Calculated properties

compound	symmetry	theory	atomic volume [Å³ per atom]	experimental value
PdPtCuGa	No. 47	r2SCAN meta-GGA	13.8	-
KLi<sub>2</sub>NbSe<sub>4</sub>	No. 121	r²SCAN+rVV10	26.5	-
Ti<sub>3</sub>Nb<sub>3</sub>Pt<sub>2</sub>	No. 155	r2SCAN meta-GGA	16.5	-
CoFeCm2O6	P21/c	r²SCAN+U	11.3	-
C12H7Cl3	Cc	r²SCAN+rVV10	11.6	volume 12.11 Å³/atom (173 K, diffraction)
Cs<sub>3</sub>AcSb<sub>2</sub>O<sub>8</sub>	No. 164	r2SCAN meta-GGA	22.2	-
Na<sub>2</sub>LiRhO<sub>4</sub>	No. 10	r2SCAN meta-GGA	10.4	-
YCuGe	No. 194	r2SCAN meta-GGA	19.1	-
ScPd<sub>8</sub>Al<sub>2</sub>	No. 71	r2SCAN meta-GGA	15.3	-
Nb4WMo3	P4/mmm	r2SCAN meta-GGA	16.7	-
Co<sub>3</sub>Ir<sub>7</sub>	No. 12	r2SCAN meta-GGA	13.4	-
HfTiNbZn	P4mm	r2SCAN meta-GGA	17.8	-
TiCo<sub>5</sub>Al<sub>4</sub>	No. 123	r2SCAN meta-GGA	11.8	-
Ba<sub>2</sub>CuRuO<sub>6</sub>	No. 139	r2SCAN meta-GGA	13.1	-
V5SiB2	I4/mcm	r2SCAN meta-GGA	11.1	volume 11.38 Å³/atom (diffraction)
Y3Pd4Sn4	Immm	r2SCAN meta-GGA	21.8	-
Bi<sub>3</sub>CmRu<sub>4</sub>O<sub>14</sub>	No. 166	r2SCAN meta-GGA	12.5	-
AgPdSe2	R3m	r2SCAN meta-GGA	19.9	-
Hf<sub>3</sub>Pd<sub>2</sub>Cu<sub>2</sub>As<sub>4</sub>	No. 6	r2SCAN meta-GGA	17.4	-
Ca<sub>3</sub>Ni<sub>8</sub>Au	No. 160	r2SCAN meta-GGA	14.4	-
La<sub>6</sub>Au<sub>2</sub>Al	No. 71	r2SCAN meta-GGA	31.8	-
Mg2IrCu3	R-3m	r2SCAN meta-GGA	14.5	-
NaTl-type LiIn	-	r2SCAN meta-GGA	19.9	volume 19.53 Å³/atom (diffraction)
Zr<sub>2</sub>Au<sub>3</sub>Ga	No. 69	r2SCAN meta-GGA	18.2	-
Mg3WRh4	P4/mmm	r2SCAN meta-GGA	14.6	-
PdPt<sub>5</sub>Sn<sub>2</sub>	No. 55	r2SCAN meta-GGA	16.2	-
La5Al5Sn	P-6m2	r2SCAN meta-GGA	26.5	-
Cs<sub>3</sub>Ca<sub>2</sub>H<sub>7</sub>	No. 139	r2SCAN meta-GGA	21.8	-
CsUNpO6	Imma	r2SCAN meta-GGA	19.3	-
PaNI	No. 166	r²SCAN+rVV10	24.3	-
RbPuTeBr2	Cmcm	r²SCAN+rVV10	37.2	-
Co<sub>3</sub>Si<sub>2</sub>O<sub>5</sub>(OH)<sub>4</sub>	No. 157	r²SCAN+U+rVV10	9.9	-